compound & space group & system & measured & theory & remark & top zone-centre optical mode [1/cm] \\
\hline
In₄CdP₄Se & #160 & +1.2% shear strain between [1-100] and [11-20] & - & HSE06 & without LO-TO splitting & 331 \\
ordered Sn₀.₇₅Si₀.₂₅O₂ & #148 & - & - & rigid-ion Morse (force field) & without LO-TO splitting & 826 \\
α-B & #166 & - & - & PET-OMat-S (machine-learned potential) & without LO-TO splitting & 1198 \\
MoVN & #129 & - & - & HISS & without LO-TO splitting & 673 \\
Au₂Ni & #139 & - & - & PBEsol & without LO-TO splitting & 219 \\
half-Heusler SnPtZr & - & +3% uniaxial strain along [001], other dimensions held & - & r2SCAN & without LO-TO splitting & 184 \\
InAgScY & #216 & - & - & PBEsol & without LO-TO splitting & 173 \\
AgPtPd₂ & #123 & - & - & SevenNet-0 (machine-learned potential) & without LO-TO splitting & 159 \\
B19 TiPt & Pmma & +4.5% uniaxial strain along [001], other dimensions held & - & MEAM (force field) & without LO-TO splitting & 291 \\
hcp Au & - & - & - & optB86b-vdW & without LO-TO splitting & 145 \\
AlCaSb & #139 & - & - & PBEsol & without LO-TO splitting & 246 \\
ordered HfS₀.₆SeTe₀.₄ & #156 & +1.5% biaxial strain in the (0001) plane & - & rVV10 & without LO-TO splitting & 287 \\
ordered Ge₀.₂₅Si₀.₇₅ & #156 & at 2 GPa & Ge0.25Si0.75 (diamond-type random alloy, Fd-3m): highest zone-centre phonon = 502 cm⁻¹ (film, 300 K, Raman scattering) & PBEsol & without LO-TO splitting & 502 \\
Al₄CuIr & #166 & - & - & PBEsol & without LO-TO splitting & 317 \\
PdWTi₂ & #123 & - & - & HSE06 & without LO-TO splitting & 307 \\
WAlO4 & C2/m & +2% biaxial strain in the (001) plane, other dimensions held & - & r2SCAN & without LO-TO splitting & 850 \\